Compound  Space group  Case  Theory  Cell volume per atom [A^3/atom]  experiment
NbV2S6  R-3  -  rVV10  18.6  -
cadmium aluminum oxide Cd₂Al₂O₅  Ima2, #46  -  GGA-PBEsol  11.1  -
NiSi  I41/amd  -  HISS  10.8  NiSi (Pnma): volume 12.10 Å³/atom (diffraction)
NbCo2Si2  I4/mmm  -  HISS  12.2  -
lead telluride Pb₂Te₃  R-3m, #166  -  rev-vdW-DF2  33.8  -
Mg₂AuAg intermetallic  P4/mmm, #123  -  PET-OMAD-S (machine-learned potential)  17.4  -
ordered In₀.₆Al₀.₄P₀.₂Sb₀.₈  R3m, #160  (0001) plane strained biaxially by +1%  r²SCAN+SOC  31.3  -
zinc hafnium titanium nitride Zn₃HfTi₂N₆  C2/m, #12  -  r²SCAN  10.3  -
Mo₃Si₄C₇  R3m, #160  -  SevenNet-0 (machine-learned potential)  11.4  -
ordered Hg₀.₅Zn₀.₅Se  Pmc2₁, #26  -  r²SCAN  25.9  -
barium nickel oxide Ba₃NiO₄  I4/mmm, #139  -  PET-MAD-S 1.6 (machine-learned potential)  17.3  -
magnesium beryllium lead arsenide MgBePb₂As₄  I-4, #82  -  GGA-PBEsol  25.8  -